Simulation summary

Task: estimate the HSE06 result for the copper niobium oxide CuNb3O8 in P21/c.
Answer: mean atomic volume 11.8 Å³ per atom
Experiment gives CuNb3O8 (P21/c) a volume of 11.67 Å³/atom (diffraction).

Task: estimate the r2SCAN result for WSiC2 in P63mc.
Answer: mean atomic volume 10.3 Å³ per atom

Task: estimate the r2SCAN+rVV10 result for SrThAsN in F-43m.
Answer: mean atomic volume 24.2 Å³ per atom

Task: estimate the r2SCAN+rVV10 result for the indium selenide In4Se in I4/m.
Answer: mean atomic volume 25.4 Å³ per atom